Simulation summary

PBE+U predicts that orthorhombic EuAuAl in Pnma has a volume of 23.4 A^3/atom.

MACE-MPA-0 (machine-learned potential) predicts that monoclinic Ga$_5$As$_4$Sb in Cm has a G$_{Hill}$ of 29.27 GPa, a Young's modulus (Voigt–Reuss–Hill average) of 74.89 GPa, a Poisson's ratio (Hill) of 0.280, an empirical Vickers hardness estimate of 4.419 GPa, an aggregate compressional wave velocity V$_P$ of 4.306 km/s and a shear sound speed (polycrystalline) of 2.382 km/s.

PBE+D3 gives gallium phosphide (-1% uniaxial strain along [110]) a volume of 20.3 A^3/atom. Experimentally, unstrained GaP (F-43m) has a volume of 20.24 Å³/atom (diffraction).

rVV10 predicts that VSnTe4 in P2/m (+2.25% shear strain between [100] and [010]) has an avg. NN distance r$_{NN}$ of 2.788 Å, a shortest V–neighbor distance in the first coordination shell of 2.724 Å and a longest V–neighbour distance in the first coordination sphere of 2.765 Å.

MACE-MPA-0 (machine-learned potential) gives rhombohedral PbHg$_6$Te$_7$ in R3m (remark: without LO-TO splitting) a maximum zone-center phonon frequency (no LO-TO splitting) of 126 cm-1.

PET-OMat-S (machine-learned potential) predicts that Ni2Co5Pt3 in P3m1 has a B$_0$ of 209 GPa.

PBE+D3(BJ) predicts that W4S7Se in P3m1 (-1% biaxial strain in the (0001) plane) has a volume of 17.4 A^3/atom.

RPBE gives rhombohedral VFeO$_3$ in R32 a net magnetization of 1.02 Bohr magnetons per atom. Experimentally, VFeO3 (phase not stated) has a saturation moment per atom of 0.03 μB (4.2 K, at 11 kG, weak net moment, vibrating coil magnetometer).